{"compound": "Sn4S5Se3", "space_group": "Cm", "system": "-0.5% biaxial strain in the (001) plane", "method": "DFT-PBE", "volume [Å³/atom]": 26.1}
{"compound": "Ti3FeSi4", "space_group": "R3", "method": "DFT-PBE", "volume [Å³/atom]": 14.2}
{"compound": "Al8Te2Se3S3", "space_group": "Cm", "system": "-2.25% biaxial strain in the (100) plane", "method": "rev-vdW-DF2", "volume [Å³/atom]": 24.7}
{"compound": "SD-Li2PNO2", "system": "under biaxial strain of +1% in the (010) plane", "method": "DFT-r2SCAN", "volume [Å³/atom]": 9.6}
{"compound": "W2CoNi", "space_group": "Pmmm", "method": "DFT-r2SCAN", "volume [Å³/atom]": 13.0}
{"compound": "K6SiTe", "space_group": "Pmmm", "method": "DFT-PBEsol", "volume [Å³/atom]": 54.1}
{"compound": "C40 vanadium disilicide", "space_group": "P6_222", "method": "DFT-PBEsol", "volume [Å³/atom]": 12.5, "experiment": "volume = 12.82 Å³/atom (diffraction)"}
{"compound": "cubic perovskite lead metastannate", "system": "relaxed at 4 GPa from Pm-3m", "method": "DFT-PBEsol", "volume [Å³/atom]": 13.2, "experiment": "PbSnO3 (Fd-3m) at ambient pressure: volume = 15.39 Å³/atom (diffraction)"}